Within r²SCAN, stishovite (SiO2) is found to have a cell volume per atom of 8 Å3/atom. Measurements on SiO2 (P42/mnm) find a volume of 7.77 Å³/atom (diffraction). Ti4C3N (Pm-3m) (-1.6% (001) biaxial strain) was studied in GGA-PBE, where its theoretical band gap equals 0.0 eV. Within GGA-PBE, Ni2CoIrSi4 (Pm) (+2.4% biaxial strain parallel to (001), zero out-of-plane strain) is found to have a DOS within ~0.2 eV of EF of 0.366 states/eV per atom. A two-dimensional structure of ordered GaSe0.5S0.5 was studied in GGA-PBEsol, where its lowest zone-center optical phonon frequency (negative if imaginary) equals 60.40 1/cm. Within HSE06@PBE, In4Ga4SSe7 (P3m1) (at 8 GPa) is found to have a theoretical band gap of 1.2 eV. Within GGA-PBE, CdSbAlS4 (I-4) (at 1.5 GPa) is found to have a theoretical band gap of 0.7 eV. HfSi3C4 (P3m1) was studied in GFN1-xTB (tight binding) (remark: without LO-TO splitting), where its ω_max(Γ) equals 846 1/cm. B2 FeCo (Pm-3m) was studied in GGA-PBEsol, where its crystallographic density Dx equals 8.701 g/cm^3, its mean distance to the closest neighbouring atom equals 2.423 angstrom, its unit cell dimension a equals 2.798 angstrom and its Fe-site bond length averaged over the 8 nearest neighbours equals 2.423 angstrom. Experiment gives it a density of 8.2 g/cm³ (wairauite) and a = 2.856 Å (wairauite). GaIn2ScN4 (Cm) was studied in GLLB-SC (remark: doubtful), where its directional harmonic mean hole mass ⟨1/mh*⟩⁻¹ equals 1.391 m0. VMoS2Se2 (P-6m2) (+0.75% (0001) biaxial strain) was studied in PBE+D3(BJ), where its unit cell dimension a equals 3.241 angstrom, its c-axis length equals 11.97 angstrom, its crystallographic density Dx equals 5.625 g/cm^3, its mean distance to the closest neighbouring atom equals 2.444 angstrom, its shortest Mo–neighbor distance in the first coordination shell equals 2.517 angstrom and its longest Mo–neighbour distance in the first coordination sphere equals 2.517 angstrom. Within PET-OMat-S (machine-learned potential), Al3CuNiRh (Amm2) (remark: without LO-TO splitting) is found to have an ω_max(Γ) of 336 1/cm. gahnite (Al2ZnO4) was studied in GGA-PBE, where its unit cell dimension a equals 8.177 angstrom, its crystallographic density Dx equals 4.454 g/cm^3, its mean distance to the closest neighbouring atom equals 1.939 angstrom, its shortest O–neighbor distance in the first coordination shell equals 1.933 angstrom and its longest O–neighbour distance in the first coordination sphere equals 1.975 angstrom. Measurements on Al2ZnO4 (Fd-3m) find a = 8.085 Å (gahnite, spinel, 299 K, X-ray diffraction) and a density of 4.55 g/cm³ (gahnite, given as specific gravity). Within LDA, AlHf3C (Pm-3m) is found to have a ΔEf of -0.5 eV per atom. Ni2Co2Fe3Mn (Fmmm) (-1% (001) biaxial strain) was studied in GGA-PBE, where its cell volume per atom equals 12 Å3/atom. Ba2TiSnO6 (P4/mmm) (at 16 GPa) was studied in rigid-ion Morse (force field), where its cell volume per atom equals 12 Å3/atom. Within PBE+D3, ordered HgS0.5Se0.5 (P3m1) is found to have a theoretical band gap of 0.0 eV.